Computed values

DFT-PBEsol predicts that Hf2TiN3 (Immm) (+1.5% biaxial strain in the (010) plane) has a longest distance from Ti to its first shell of neighbours of 2.239 Å and a strain normal to the (010) plane of -0.614 %. DFT-PBE predicts that hexagonal BiRuZr (P-62m) (2 GPa) has a theoretical band gap of 0.00 eV. DFT-PBE predicts that rhombohedral SiGe (R-3m) (+3% (10-10) biaxial strain) (remark: without LO-TO splitting) has a top optical phonon of 455 cm⁻¹. Measurements on Si0.5Ge0.5 (diamond-type random alloy, Fd-3m) find a highest zone-centre phonon of 490 cm⁻¹ (film, 300 K, Raman scattering). PET-MAD-S 1.6 (machine-learned potential) gives orthorhombic PbInI$_{3}$ (Cmcm) an energy of formation of -0.82 eV per atom.